Simulation summary

Ta2Co3Ag in R-3m
functional: GGA-PBE
density of electronic states g(E) within roughly 0.2 eV on either side of the Fermi level: 1.279 states/eV per atom

trigonal TiCaO$_{2}$Te in P3m1, strained +6.75% in shear between [0001] and [1$\bar{1}$00]
functional: BLYP
density of electronic states g(E) within roughly 0.2 eV on either side of the Fermi level: 0.220 states/eV per atom

monoclinic CSi$_{2}$ in C2/m, (100) in-plane biaxial strain of -1.6%
functional: GFN1-xTB (tight binding)
DOS at E$_{F}$: 0.123 states/eV per atom
E$_{strain}$: 6.532 meV/atom
mean in-plane normal stress in the tension-positive convention: -4.560 GPa

TbCo9Si4 in I4/mcm
functional: GGA-PBE
formation energy: -0.49 eV per atom

trigonal FeVC in P3m1, under uniaxial strain of +1.6% in the [0001] direction
functional: GGA-PBEsol
mean ε$_{trans}$: -0.412 %

MnTa2O6 in P42/mnm, on the lattice of MgTa2O6
functional: PW91+U
net spin moment: 0.56 μ_B/atom

rhombohedral In$_{3}$Au$_{2}$Pd in R3m, at p = 4 GPa
functional: MACE-MPA-0 (machine-learned potential)
average volume per atom: 22.0 A^3/atom

tetragonal ordered AlSb$_{0.8}$As$_{0.2}$ in I$\bar{4}$
functional: r²SCAN
remark: doubtful
electron effective mass m*: 0.35 m_e

HfVNi6 in P-6m2
functional: GGA-PBE
formation energy: -0.34 eV per atom

tetragonal Ga$_{3}$B$_{2}$N$_{5}$ in I$\bar{4}$m2, strained +3% in shear between [001] and [110]
functional: r²SCAN
hole effective mass m$_{h}$* harmonically averaged over directions: 0.516 m_e
E$_{strain}$: 4.719 meV/atom
τ: 5.588 GPa

orthorhombic Ni$_{5}$Pt$_{4}$Fe$_{3}$ in Amm2, (010) in-plane biaxial strain of +4.5%
functional: PET-OMat-S (machine-learned potential)
E$_{strain}$: 52.55 meV/atom
mean in-plane normal stress in the tension-positive convention: 13.88 GPa

monoclinic ZrMgO$_{3}$ in Cm, (001) in-plane biaxial strain of -2.4%
functional: HSE06@PBE
computed smallest valence-to-conduction band gap at the same k-point: 4.840 eV

MgZnO2 in P4/mmm, +2% biaxial strain in the (001) plane
functional: rigid-ion Morse (force field)
E$_{strain}$: 7.053 meV/atom
mean in-plane normal stress in the tension-positive convention: 5.755 GPa

cubic TiSrO$_{3}$, (001) in-plane biaxial strain of +2.4%
functional: GGA-PBE
lowest optical phonon frequency at Γ (imaginary shown as negative): -237.8 cm^-1
average ε$_{∞}$: 6.412
experiment: unstrained TiSrO3 (perovskite, Pm-3m): electronic permittivity = 5.2

monoclinic ordered SnSe$_{0.5}$Te$_{0.5}$ in P2$_{1}$/m
functional: rev-vdW-DF2
average volume per atom: 29.7 A^3/atom

orthorhombic SbNbO$_{4}$ in Pnna
functional: GGA-PBEsol
ρ$_{calc}$: 5.671 g/cm³
mean nearest-neighbour distance: 1.943 Å
a: 5.574 Å
lattice parameter b: 11.82 Å
unit-cell edge length c: 4.956 Å
mean bond length between the Sb site and its 4 nearest neighbours: 2.128 Å
experiment: SbNbO4 (stibiocolumbite, Pna21): density = 5.68 g/cm³ (calculated from unit cell, X-ray)

trigonal ordered Ga$_{0.5}$Al$_{0.5}$N in P3m1, +1% (0001) biaxial strain, out-of-plane dimension fixed
functional: GGA-PBEsol
lowest optical phonon frequency at Γ (imaginary shown as negative): 183.9 cm^-1
average ε$_{∞}$: 5.192
static refractive index n(0) averaged over directions: 2.279
optical anisotropy Δn (n$_{e}$ − n$_{o}$): 0.029
experiment: Ga0.5Al0.5N (alloy, P63mc): electronic permittivity = 4.4 (film, in the basal plane, infrared ellipsometry)

tetragonal TaRuBa$_{2}$O$_{6}$ in P4/mmm
functional: r²SCAN
remark: doubtful
density of electronic states g(E) within roughly 0.2 eV on either side of the Fermi level: 0.195 states/eV per atom
spin polarisation of the electronic states near the Fermi level: -79.28 %

trigonal ordered Si$_{0.5}$Sn$_{0.5}$ in P3m1, -1.5% (0001) biaxial strain, out-of-plane dimension fixed
functional: GGA-PBEsol
remark: doubtful: the gap is so narrow that the bands may be inverted
hole effective mass m$_{h}$* harmonically averaged over directions: 0.126 m_e

IrCu3 in Cmmm
functional: r²SCAN
maximum first-shell bond length around iridium: 2.678 Å

ZnMnTe2 in Pmmm, +1.5% biaxial strain in the (010) plane
functional: LDA
density of electronic states g(E) within roughly 0.4 eV on either side of the Fermi level: 0.415 states/eV per atom
maximum local spin moment: 3.730 μB
E$_{strain}$: 3.386 meV/atom
mean in-plane normal stress in the tension-positive convention: 1.662 GPa

La8N4Te3Se3 in Pm
functional: revPBE
remark: doubtful: it includes the strain energy of another functional's geometry
formation energy: -1.71 eV per atom

trigonal CuIn$_{2}$ in P$\bar{3}$m1
functional: RPBE
computed E$_{gap}$: 0.00 eV

tetragonal Ni$_{2}$YB$_{2}$C in I4/mmm, at p = 3 GPa
functional: GGA-PBE
average volume per atom: 10.7 A^3/atom